Q: What does vdW-DF2 give for ordered AgI0.5Br0.5 (P4/mmm, #123)?
A: The maximum zone-centre vibrational frequency of the computational cell is 105.4 cm-1 and the excess enthalpy over a mechanical mixture of Fm-3m AgBr and Fm-3m AgI is 8.051 meV per atom.

Task: estimate the DFT (PBE) result for the (010) surface of β-Ag2Te (P21/c) (9.1 Å film).
Answer: surface energy σ 0.14 J m-2

Task: estimate the DFT (PBE) result for InCu3O2 (R-3m, #166).
Answer: elastic tensor component C44 4.70 GPa

Task: estimate the DFT (PBE) result for ordered Mg0.5Zn0.5Se (P3m1, #156).
Answer: volume 25.3 Å³ per atom

Task: estimate the PET-MAD-S 1.6 (machine-learned potential) result for the (100) surface of InGa2N3 (Cmc21, #36) (slab thickness = 9.9 Å).
Answer: surface energy σ 1.77 J m-2

Task: estimate the revPBE result for ordered Sn0.25Si0.25Ge0.5 (P-4m2, #115).
Answer: volume 26.8 Å³ per atom

Q: What does PET-OMat-S (machine-learned potential) give for CdSiCTe (P3m1, #156)?
A: The heat of formation is 0.63 eV atom⁻¹.

Q: What does PBE+D3 give for the (110) surface of zincblende CdS (slab thickness = 10.4 Å)?
A: The VBM depth below vacuum is 5.99 eV.
In the lab, CdS (phase not stated) shows an ionisation energy of 6.7 eV (single crystal, (110) face, 1x1 surface).

Q: What does RPBE give for the (11-20) surface of WCo (P-6m2, #187) (slab thickness = 5.4 Å)?
A: The E_vac − EF is 4.11 eV.

Task: estimate the r2SCAN+D3(BJ) result for ordered MoS0.5Se1.5 (Pmn21, #31).
Answer: heat of formation -0.83 eV atom⁻¹

Task: estimate the r2SCAN meta-GGA result for Cd3S2Se (Cm, #8).
Answer: heat of formation -0.80 eV atom⁻¹

Task: estimate the EAM (force field) result for the (10-10) surface of CoNi2Al3 (P-3m1) (10.5 Å film).
Answer: surface energy σ 2.57 J m-2

Task: estimate the DFT (PBE) result for GeSiN2O (Cm, #8) (at a (001) biaxial strain of -1.5%, indices referred to the ordered structure's axes).
Answer: lattice constant a 10.12 angstrom, unit cell dimension b 2.961 angstrom and lattice parameter c 4.846 angstrom

Task: estimate the r2SCAN meta-GGA result for the (110) surface of MgCrO4 (I41/amd, #141) (slab thickness = 4.7 Å) (remark: doubtful).
Answer: VBM depth below vacuum 7.96 eV

Task: estimate the DFT (PBEsol) result for a neutral silicon vacancy defect (site 2 of 9) in ordered Ge0.1Si0.9 (Cm, #8) (30-atom host supercell).
Answer: calculated electronic gap between occupied and empty levels 0.000 eV

Task: estimate the DFT (PBEsol) result for ordered In0.25Al0.75As0.75P0.25 (Cm, #8).
Answer: volume 23.4 Å³ per atom

Q: What does HSE06 hybrid DFT give for P substituting for Si (site 6 of 9) in GeSi3 (P3m1) (11.1% P)?
A: The calculated electronic gap between occupied and empty levels is 0.000 eV.

Q: What does r2SCAN meta-GGA give for a sheet of Ta2CS2?
A: The E_vac − EF is 5.61 eV.

Task: estimate the DFT (PBE) result for the (110) surface of Nb4PBr (P4mm, #99) (slab thickness = 7.1 Å).
Answer: surface energy σ 0.99 J m-2

Task: estimate the PET-OMAD-S (machine-learned potential) result for In2NSb (R3m, #160).
Answer: volume 23.6 Å³ per atom

Task: estimate the r2SCAN meta-GGA result for In3PSb2 (P3m1, #156).
Answer: near-Fermi-level density of states (DOS, window half-width ≈ 0.4 eV) 0.042 states/eV per atom

Q: What does AM05 give for neutral selenium on the sulfur site in a sheet of ordered GaSe0.5S0.5 (48-atom host supercell)?
A: The conduction band minimum below the vacuum level is 3.49 eV.

Q: What does EAM (force field) give for the (010) surface of CoFe (Cmmm) (4.0 Å film)?
A: The surface energy σ is 1.80 J m-2.

Task: estimate the HSE06 hybrid DFT result for the (11-20) surface of Ca2NH (P-3m1, #164) (slab thickness = 7.0 Å).
Answer: calculated VBM–CBM gap 1.42 eV

Q: What does PET-OMAD-S (machine-learned potential) give for HfWCN (P3m1)?
A: The elastic tensor component C44 is 138.2 GPa, the polycrystalline Poisson's ratio ν (Hill average) is 0.249, the vL (polycrystal) is 5.948 km s⁻¹, the vt (polycrystal) is 3.439 km s⁻¹ and the Debye temperature derived from elastic moduli is 510.3 K.

Q: What does DFT (PBE) give for the (10-10) surface of ZrTaC2 (R-3m, #166) (slab thickness = 3.7 Å) (remark: doubtful: it includes the strain energy of another functional's geometry)?
A: The surface energy σ is 2.89 J m-2.

Q: What does DFT (PBE) give for Na4SbVAs4 (I222, #23)?
A: The lattice constant a is 6.584 angstrom, the unit cell dimension b is 6.996 angstrom, the lattice parameter c is 12.02 angstrom, the density is 3.385 g/cm3, the mean NN distance is 2.659 angstrom and the shortest interatomic contact is 2.373 angstrom.

Q: What does SevenNet-0 (machine-learned potential) give for substitutional nitrogen on the oxygen site (site 1 of 2) in ordered Hf0.5Zr0.5GeO4 (I-4, #82) (1 of 16 replaced)?
A: The ΔE_sub is 4.96 eV.

Q: What does DFT (PBEsol) give for a neutral carbon vacancy defect in Nb2GaC MAX phase (P63/mmc, #194) (32-atom host supercell)?
A: The average nearest-neighbor outward relaxation at the defect site is -0.008 angstrom and the largest atomic shift in the host crystal is 0.030 angstrom.

Q: What does PET-OMAD-S (machine-learned potential) give for OsSe2 (Pa-3, #205)?
A: The volume is 17.4 Å³ per atom.
When it is measured, the volume is 17.52 Å³/atom (diffraction).

Q: What does RPBE give for a 2D form of 3R-MoS2 (2L) (remark: doubtful)?
A: The VBM depth below vacuum is 5.27 eV.
As measured, MoS2 (2H monolayer, P63/mmc) has an ionisation energy of 6.02 eV (monolayer, UPS).

Q: What does PBE+D3 give for the (010) surface of ordered Cd0.25Hg0.25Zn0.5S (Cm, #8) (slab thickness = 3.9 Å)?
A: The VBM depth below vacuum is 6.12 eV.